Calculations on HgZnS2 (R3m) with r2SCAN (remark: doubtful) yield a lattice thermal conductivity κL along c at 300 K of 1.340 W/(m K).
With r2SCAN+D3(BJ), we obtain for 1T-SnSe2 (P-3m1) (+0.75% uniaxial strain along [1-100]) (remark: doubtful) a lattice thermal conductivity κL along c at 300 K of 1.691 W/(m K). When unstrained SnSe2 (P-3m1) is measured, the thermal conductivity is 0.9 W/(m K) (single crystal, along c, 300 K, laser flash).
With r2SCAN, we obtain for Zn2SiO4 (I-42m) (remark: doubtful: two programs disagree under PBEsol) a lattice thermal conductivity κL along c at 300 K of 23.53 W/(m K).
With r2SCAN, we obtain for InGa2Al3N6 (P3m1) (remark: doubtful) a lattice thermal conductivity κL along c at 300 K of 45.30 W/(m K).
With r2SCAN, we obtain for Zn7S6Se (R3m) (remark: doubtful) a lattice thermal conductivity κL along c at 300 K of 16.86 W/(m K).
Calculations on Cd4SSe2Te (P3m1) with PBEsol (remark: doubtful) yield a lattice thermal conductivity κL along c at 300 K of 3.555 W/(m K).
Calculations on Sc3In3AlN7 (R3m) with PBEsol (remark: doubtful) yield a lattice thermal conductivity κL along c at 300 K of 5.806 W/(m K).
With PBEsol, we obtain for CuAu-ordered GaAlAs2 (P-4m2) (remark: doubtful: two programs disagree under PBEsol) a lattice thermal conductivity κL along c at 300 K of 30.54 W/(m K). As measured, Al0.5Ga0.5As (alloy, F-43m) has a thermal conductivity of 11 W/(m K) (alloy).
With r2SCAN, we obtain for BiLuO3 (R3c) (remark: doubtful) a lattice thermal conductivity κL along c at 300 K of 3.607 W/(m K).
Calculations on Ga2AlAs3 (I-4m2) with PBEsol (remark: doubtful: two programs disagree under PBEsol) yield a lattice thermal conductivity κL along c at 300 K of 25.55 W/(m K).
Calculations on Ga3BN2P2 (P-4m2) with r2SCAN (remark: doubtful) yield a lattice thermal conductivity κL along c at 300 K of 46.93 W/(m K).
Calculations on CdHgTe2 (P-4m2) (1:1 superlattice) with PBEsol (remark: doubtful) yield a lattice thermal conductivity κL along c at 300 K of 1.736 W/(m K).